{"formula": "D022 Pd3Ta", "xc": "optB86b-vdW", "heat of formation [eV/atom]": -0.50, "expt.": "formation enthalpy -144.4 kJ/mol (direct synthesis calorimetry at 1473 K)"}
{"formula": "CoTiO3", "sg": "R-3", "xc": "BEEF-vdW", "heat of formation [eV/atom]": -2.12, "expt.": "formation enthalpy -1208 kJ/mol (298 K, Kubaschewski's thermochemical tables)"}
{"formula": "orthorhombic cadmium antimonide", "sg": "Pbca", "xc": "PET-MAD (a learned potential that was trained on r2SCAN), at its own relaxed structure and not DFT's", "heat of formation [eV/atom]": -0.11, "expt.": "formation enthalpy -15.1 kJ/mol (298 K)"}
{"formula": "wurtzite gallium nitride", "xc": "r2SCAN+D3", "heat of formation [eV/atom]": -0.70, "expt.": "formation enthalpy -37.7 kcal/mol (N2 equilibrium pressure)"}
{"formula": "hexagonal yttrium orthoaluminate", "sg": "P63/mmc", "xc": "revTPSS", "heat of formation [eV/atom]": -3.29, "expt.": "YAlO3 (perovskite, Pnma): formation enthalpy -1813.4 kJ/mol (298 K)"}
{"formula": "SrGe2", "sg": "P-3m1", "xc": "AM05", "heat of formation [eV/atom]": -0.50}
{"formula": "Pb2O3", "sg": "P21/c", "xc": "SCAN", "heat of formation [eV/atom]": -0.98, "expt.": "formation enthalpy -491.7 kJ/mol (298 K)"}
{"formula": "CsCl-type AgLa", "xc": "RPBE", "heat of formation [eV/atom]": -0.28}
{"formula": "CaCl2-type CaBr2", "sg": "Pnnm", "xc": "revTPSS", "heat of formation [eV/atom]": -2.13, "expt.": "formation enthalpy -682.8 kJ/mol"}
{"formula": "CsSbSe2", "sg": "P21/c", "xc": "DFT-HSE06", "heat of formation [eV/atom]": -0.79}
{"formula": "jacobsite (manganese ferrite)", "xc": "DFT-PBEsol", "heat of formation [eV/atom]": -1.33, "expt.": "formation enthalpy -293.5 kcal/mol (spinel, 298 K, galvanic cell EMF)"}
{"formula": "Cs3Sb2I9", "sg": "P-3m1", "xc": "rev-vdW-DF2", "heat of formation [eV/atom]": -0.92}
{"formula": "grossular (Al2Ca3Si3O12)", "xc": "r2SCANh", "heat of formation [eV/atom]": -3.34, "expt.": "formation enthalpy -6636.5 kJ/mol (grossular, 298 K, derived from experimental results)"}
{"formula": "UO", "sg": "Fm-3m", "xc": "BLYP", "heat of formation [eV/atom]": -2.40}
{"formula": "alpha-cadmium sulfate", "xc": "DFT-r2SCAN", "heat of formation [eV/atom]": -1.51, "expt.": "formation enthalpy -933.2 kJ/mol (powder, standard thermochemical table)"}
{"formula": "hexagonal Zr5Sn3 intermetallic", "sg": "P63/mcm", "xc": "HSE06, corrected for spin-orbit coupling", "heat of formation [eV/atom]": -0.68, "expt.": "formation enthalpy -569.6 kJ/mol (direct synthesis calorimetry)"}